{"compound": "ErFe2Si2", "space_group": "I4/mmm", "method": "DFT-r2SCAN", "V/N [Å^3/atom]": 15.3}
{"compound": "Cu2MgTe2", "space_group": "R-3m", "system": "no spin", "method": "r2SCAN+rVV10", "V/N [Å^3/atom]": 21.7}
{"compound": "SnZn3Cd4Mg8S16", "space_group": "I-4m2", "method": "r2SCANh", "V/N [Å^3/atom]": 23.2}
{"compound": "B2 ZnMn", "expt.": "volume 14.47 Å³/atom (diffraction)", "method": "OFR2", "V/N [Å^3/atom]": 13.8}